| formula | symmetry | case | method | remark | result | expt. |
|---|---|---|---|---|---|---|
| Hf₂VWC₄ | C2/m | - | LDA | doubtful: it includes the strain energy of another functional's geometry | formation energy per atom -0.6 eV/atom | - |
| HfSi₅N₈ | F-43m | - | PBEsol | - | volume per atom 9 Å³ per atom | - |
| sodium iron trifluoride | Cmcm | [010] axis strained uniaxially by +1% | LDA | - | electronic density of states near the Fermi level (within about 0.2 eV) 0.714 states/eV per atom; spin polarisation in the vicinity of the Fermi level -100 %; largest local magnetic moment (spin contribution) 3.594 μB; strain energy 0.079 meV atom⁻¹; applied uniaxial stress (σ > 0 for tension) 0.665 GPa | unstrained NaFeF3 (Pnma): ordered moment 4.246 μB (for Fe, 2 K, neutron powder diffraction) |
| Li2MgI4 | Cmmm | - | LDA (VWN) | - | calculated minimum vertical band gap 3.379 eV | - |
| MoPd₉Au₂ | I4/mmm | - | MACE-MPA-0 (machine-learned potential) | - | stiffness matrix element C44 86.98 GPa; Poisson's ratio (Voigt–Reuss–Hill average) 0.335; polycrystalline longitudinal sound velocity 4.387 km/s; shear sound speed (polycrystalline) 2.186 km/s; Debye temperature from elastic constants 291.2 K | - |
| SrFeHgGa₂ | P4/mmm | - | rSCAN | not the ground state; doubtful: it includes the strain energy of another functional's geometry | formation energy per atom -0.2 eV/atom | - |
| CaS₂C₂O₆F₆ | R-3 | - | rev-vdW-DF2 | - | cell length a 5.242 Å; c-axis length 31.66 Å; mass density 2.237 g/cm³; mean distance to the closest neighbouring atom 1.460 Å | a = 5.605 Å (synchrotron X-ray powder diffraction) |
| Y2SiSe | R-3m | - | HSEsol+SOC | - | electronic density of states near the Fermi level (within about 0.2 eV) 0.153 states/eV per atom; ⟨v_F⟩ 5.849 10⁵ m/s | - |
| tungsten diphosphide | Cmc2₁ | applied [001]–[100] shear of +2.25% | OFR2 | - | electronic density of states near the Fermi level (within about 0.2 eV) 0.176 states/eV per atom; strain energy 3.697 meV atom⁻¹; tangential stress 3.561 GPa | - |
| CaCo3SiGe3O12 | R-3 | - | PBEsol+DMFT | - | largest screened d-shell local moment in the paramagnetic phase 2.895 μB; max. d-shell μ_inst 2.916 μB | - |
| TiNiCo₂ | P4/mmm | - | PET-OMat-S (machine-learned potential) | - | volume per atom 12 Å³ per atom | - |
| Mo₂SSe₃ | P3m1 | - | HSE06@PBE | - | calculated band gap 1.2 eV | - |
| Ba₆Bi₃N₂ | I4/mmm | +2% strain along [110], no Poisson relaxation | PBEsol | - | electronic density of states near the Fermi level (within about 0.4 eV) 1.149 states/eV per atom; strain energy 2.507 meV atom⁻¹; applied uniaxial stress (σ > 0 for tension) 1.028 GPa | - |
| Sr₂Ni₃Sb₄ | P-4m2 | - | HSE06 | - | calculated band gap 0.0 eV | - |
| VCo₆Ge | P4/mmm | -0.5% (001) biaxial strain | TASK | doubtful | net magnetic moment μ 0.8 μB per atom | - |
| TaMoAsP | Imm2 | - | RPA@r2SCAN | - | formation energy per atom -0.6 eV/atom | - |
| Au₃Ag₄Ni₂In₃ | P3m1 | - | PBEsol | - | volume per atom 17 Å³ per atom | - |
| UAu₂ | Cmmm | +3% biaxial strain in (001), no Poisson relaxation | HSE06 | - | calculated band gap 0.0 eV | - |
| K2PdF3Cl | Amm2 | - | SCAN | - | median energy of optical transitions 9.834 eV | - |
| scandium monophosphide | P6₃/mmc | initially wurtzite | AM05 | - | calculated band gap 0.0 eV | ScP (Fm-3m): band gap 1.1 eV |
| AgMnTiS₄ | Imma | -3% (001) biaxial strain | HSE06 | doubtful | calculated band gap 0.3 eV | - |
| Mg₂Hg₃S₂Te₃ | Imm2 | under an applied pressure of 6 GPa | r2SCAN | - | volume per atom 23 Å³ per atom | - |
| β-SnSe | Cmcm | - | HSE06@PBE | - | calculated band gap 0.5 eV | SnSe (orthorhombic (GeS-type, Pnma)): band gap 0.99 eV (single crystal, 20 K, x-polarised optical absorption) |
| titanium digermanide | I4/mmm | in the unit cell of WGe₂ | r2SCAN | - | mean distance to the closest neighbouring atom 2.686 Å; average of the 10 shortest interatomic distances from the Ti site 2.714 Å | - |
| tungsten(VI) sulfide | P2₁/c | - | PBEsol | - | formation energy per atom -0.3 eV/atom | - |
| Ba₄Nb₂O₉ | P6₃/m | - | r2SCAN | - | volume per atom 18 Å³ per atom | - |
| Nb₃B₄ | Immm | +2.4% (010) biaxial strain | r2SCAN | - | electronic density of states near the Fermi level (within about 0.2 eV) 0.281 states/eV per atom; strain energy 20.99 meV atom⁻¹; ⟨σ_∥⟩ (tension positive) 13.20 GPa | - |
| Ni₂CuIn₂ | P-3m1 | -3% (0001) biaxial strain | MACE-MPA-0 (machine-learned potential) | - | volume per atom 16 Å³ per atom | - |
| La₄N₂O₃ | C2/m | +2.4% (001) biaxial strain | r2SCAN | - | volume per atom 20 Å³ per atom | - |
| Sr₂InBi₅ | Cmmm | applied [100]–[010] shear of +2.25% | r2SCAN | - | mean distance to the closest neighbouring atom 3.474 Å; minimum first-shell coordination distance d_min of Sr 3.494 Å; largest Sr–ligand distance in the first coordination shell 3.682 Å | - |
| CoNiSi₂ | P2₁ | +1.2% (010) biaxial strain | PET-OMat-S (machine-learned potential) | - | volume per atom 11 Å³ per atom | - |
| Rb2Sn2SbBi | P3m1 | - | TASK | - | calculated minimum vertical band gap 0.748 eV | - |